{"compound": "alpha-Sn", "space_group": "Fd-3m", "system": "+0.75% biaxial strain in the (001) plane", "lab value": "unstrained Sn (Fd-3m): volume = 34.19 Å³/atom (diffraction)", "method": "LDA", "volume [Å³/atom]": 35}